* monoclinic PbTiO3 (space group No. 11), ε_biax = +3% in the (100) plane: PET-OMAD-S (machine-learned potential) mean atomic volume 16 Å3/atom; vs experimental value: unstrained PbTiO3 (P4mm): volume 12.66 Å³/atom (90 K, diffraction)
* ZrCoSi2 (space group R-3m): DFT-LDA mean atomic volume 14 Å3/atom
* monoclinic BiPSe2I2 (space group No. 6): PBEsol+D3 electron effective mass 0.20 m_e
* orthorhombic ordered Ga1.5Al0.5PN (space group No. 38): PET-OMat-S (machine-learned potential) B_0 107 GPa